First-principles data

At the HSEsol level, lead chromium tin telluride (Pb$_7$CrSn$_8$Te$_{16}$) [P1, no. 1] shows a highest magnetic moment on any atom of 3.96 μ_B and a volume magnetization μ$_{0M}$ of 0.05 T.
According to r2SCAN, TiTa$_3$ intermetallic [Cmmm, no. 65] (remark: the magnetic order is undecided) has a highest magnetic moment on any atom of 0.67 μ_B, a volume magnetization μ$_{0M}$ of 0.00 T, an absolute value of the spin polarization at E$_F$ of 0.00 % and a ferromagnetic stabilization energy relative to the lowest competing magnetic order of -1 meV per magnetic atom.
At the r2SCAN level, Y$_3$Co$_4$ intermetallic [Immm, no. 71] shows a highest magnetic moment on any atom of 1.55 μ_B, a volume magnetization μ$_{0M}$ of 0.00 T, an absolute value of the spin polarization at E$_F$ of 0.00 % and a ferromagnetic stabilization energy relative to the lowest competing magnetic order of -49 meV per magnetic atom.
According to r2SCAN, Mg$_7$RuBe$_8$Si$_{16}$P$_{32}$ [P1, no. 1] has a highest magnetic moment on any atom of 0.69 μ_B, a volume magnetization μ$_{0M}$ of 0.00 T and a ferromagnetic stabilization energy relative to the lowest competing magnetic order of -3 meV per magnetic atom.
According to r2SCAN+rVV10, strontium aluminum nitride (Sr$_{19}$Al$_9$N$_9$) [C2/m, no. 12] (remark: the magnetic order is undecided) has a highest magnetic moment on any atom of 0.16 μ_B, a volume magnetization μ$_{0M}$ of 0.01 T, an absolute value of the spin polarization at E$_F$ of 30 % and a ferromagnetic stabilization energy relative to the lowest competing magnetic order of 0.0 meV per magnetic atom.
At the r2SCAN level, YTi$_4$Co$_5$ intermetallic [P4/mmm, no. 123] (remark: the magnetic order is undecided) shows a highest magnetic moment on any atom of 1.47 μ_B, a volume magnetization μ$_{0M}$ of 0.33 T, an absolute value of the spin polarization at E$_F$ of 62 % and a ferromagnetic stabilization energy relative to the lowest competing magnetic order of 0.0 meV per magnetic atom.
Measurements on MnAuSn (F-43m) find an ordered moment of 3.8 μB (for Mn) and a saturation moment per atom of 1.267 μB (saturation magnetisation). At the r2SCAN level, MnAuSn [F-43m] shows a highest magnetic moment on any atom of 4.25 μ_B, a volume magnetization μ$_{0M}$ of 0.77 T, an absolute value of the spin polarization at E$_F$ of 24 % and a ferromagnetic stabilization energy relative to the lowest competing magnetic order of 112 meV per magnetic atom.
At the r2SCAN+rVV10 level, barium zinc oxide (Ba$_6$Zn$_2$O) [P2$_1$/c, no. 14] (remark: the magnetic order is undecided) shows a highest magnetic moment on any atom of 0.12 μ_B, a volume magnetization μ$_{0M}$ of 0.01 T and an absolute value of the spin polarization at E$_F$ of 4 %.